First-principles data

## orthorhombic CsO₃Cl [No. 62]
r²SCAN results
remark: doubtful: it includes the strain energy of another functional's geometry
formation enthalpy: -0.83 eV per atom
lab value: CsO3Cl (R3m): formation enthalpy = -395.8 kJ/mol (single crystal, 298 K)

## ZrSe₂, 2D form
PBE0@PBE results
ionisation energy: 6.28 eV

## tetragonal RbScRu₂O₆ [No. 121]
GGA-PBEsol results
formation enthalpy: -1.59 eV per atom

## WMoSTe3 [P3m1], +2% biaxial strain in the (0001) plane
rev-vdW-DF2 results
minimum optical phonon frequency ω_min at the Γ point (imaginary modes negative): 24.89 cm-1

## PtS₂, 2D form
GGA-PBE results
E_vac − E_CBM: 4.70 eV

## orthorhombic Pb₃CdSeTe₃ [No. 47]
PET-OMat-S (machine-learned potential) results
formation enthalpy: -0.41 eV per atom

## monoclinic PbSi₂N₄ [No. 6]
GGA-PBEsol results
remark: doubtful
hole eff. mass (directional harmonic avg.): 2.229 m_e

## LuIn2GaO6 [P-6m2]
r²SCAN results
average volume per atom: 12.8 Å3/atom

## orthorhombic Fe₂CoCu [No. 65]
GGA-PBEsol results
average Fermi velocity: 3.163 10⁵ m/s
degree of spin polarisation around E_F: -46.55 %
maximum local spin moment: 2.545 μ_B

## cubic Cu₂CoSn [No. 225]
WC results
mean density of states in a window of roughly ±0.2 eV centred on E_F: 0.815 states/eV per atom
average Fermi velocity: 3.685 10⁵ m/s
degree of spin polarisation around E_F: -45.56 %
maximum local spin moment: 0.914 μ_B

## trigonal Ga₂AlAs₂Sb [No. 156], uniaxially strained by +1.5% along [112̄0], zero transverse strain
GGA-PBEsol results
minimum optical phonon frequency ω_min at the Γ point (imaginary modes negative): 46.03 cm-1

## monoclinic LuNbO₄ [No. 13], (001) biaxial strain, ε = -0.75%
r²SCAN results
strain energy per atom: 1.428 meV atom⁻¹
avg. in-plane stress (+ = tension): -2.104 GPa

## orthorhombic Na₂SiO₃ [No. 36], (010) biaxial strain, ε = +2.4%
HSE06@PBE results
calculated lowest direct bandgap: 5.846 eV

## monoclinic Pb₄Cd₄S₇Se [No. 8], uniaxially strained by +1.2% along [001]
GGA-PBEsol results
length of lattice vector a: 16.72 Å
lattice parameter b: 8.740 Å
unit-cell edge length c: 6.236 Å
volumetric mass density: 5.766 g cm⁻³
average nearest-neighbour interatomic distance: 2.615 Å
shortest Pb–neighbor distance in the first coordination shell: 2.786 Å

## rhombohedral Li₅NCl₂ [No. 166], uniaxially strained by +1.5% along [11̄00], zero transverse strain
GGA-PBEsol results
remark: without LO-TO splitting
highest phonon wavenumber at q = 0 (without LO–TO splitting): 653 cm-1

## monoclinic GaAlP₂ [No. 8], (010) biaxial strain, ε = +1%
GGA-PBE results
length of lattice vector a: 20.36 Å
lattice parameter b: 3.866 Å
unit-cell edge length c: 6.453 Å
volumetric mass density: 3.112 g cm⁻³
average nearest-neighbour interatomic distance: 2.388 Å
shortest Ga–neighbor distance in the first coordination shell: 2.391 Å

## tetragonal PbMg₄S₅ [No. 139]
GGA-PBEsol results
volumetric mass density: 3.965 g cm⁻³
average nearest-neighbour interatomic distance: 2.565 Å
length of lattice vector a: 3.836 Å
unit-cell edge length c: 26.45 Å
mean distance between the magnesium site and the 6 closest atoms: 2.673 Å

## rhombohedral NiBi₂HfO₆ [No. 146]
r²SCAN results
remark: doubtful
hole eff. mass (directional harmonic avg.): 1.726 m_e

## InGaN2 [P3m1], at 6 GPa
PET-MAD-S 1.6 (machine-learned potential) results
remark: without LO-TO splitting
highest phonon wavenumber at q = 0 (without LO–TO splitting): 691 cm-1

## rhombohedral GaScO₃ [No. 148], uniaxially strained by +0.75% along [112̄0]
PET-OMat-S (machine-learned potential) results
strain energy per atom: 0.389 meV atom⁻¹
longitudinal stress in uniaxial tension (+) or compression (−): 1.538 GPa

## CsPbBr2I [Imma], C2/m order
PET-OMat-S (machine-learned potential) results
average volume per atom: 46.2 Å3/atom

## monoclinic CoAgAl₅ [No. 8]
MACE-MPA-0 (machine-learned potential) results
minimum optical phonon frequency ω_min at the Γ point (imaginary modes negative): 61.01 cm-1

## HfZr4S5Se5 [P3m1]
r²SCAN results
electron effective mass: 0.57 m_e

## orthorhombic TiVCo₂Si₂ [No. 31], (001) biaxial strain, ε = +0.75%
r²SCAN results
calculated band-gap energy: 0.00 eV

## Ta2O5 [Pbam]
GGA-PBE results
remark: doubtful: it includes the strain energy of another functional's geometry
energy relative to the C2/m phase: -29.87 meV atom⁻¹

## Li2ZrTeO6 [R3]
PBE0@PBE results
calculated band-gap energy: 5.50 eV
lab value: optical gap = 4.06 eV (at an unstated temperature)

## orthorhombic MgCd₃S₄ [No. 38]
WC results
average volume per atom: 24.5 Å3/atom

## orthorhombic Sr₂OF₂ [No. 65]
SevenNet-0+D3(BJ) (machine-learned potential) results
remark: without LO-TO splitting
highest phonon wavenumber at q = 0 (without LO–TO splitting): 486 cm-1

## alpha-quartz SiO₂ [No. 154], (0001) biaxial strain, ε = +1.2%
HSE06@PBE results
calculated band-gap energy: 7.46 eV
lab value: unstrained SiO2 (quartz, P3121): band gap = 9.0 eV (approximate)

## tetragonal Co₂HfSi₂ [No. 139]
GGA-PBEsol results
mean density of states in a window of roughly ±0.2 eV centred on E_F: 0.505 states/eV per atom

## trigonal MoWSe₄ [No. 164], uniaxially strained by +2.4% along [112̄0], zero transverse strain
PBE+D3(BJ) results
average nearest-neighbour interatomic distance: 2.530 Å
shortest Se–neighbor distance in the first coordination shell: 2.526 Å
maximum first-shell bond length around selenium: 2.549 Å

## fluorite-type SrCl2 [Fm-3m]
LDA results
remark: doubtful: it includes the strain energy of another functional's geometry
energy relative to the Pnnm phase: -85.74 meV atom⁻¹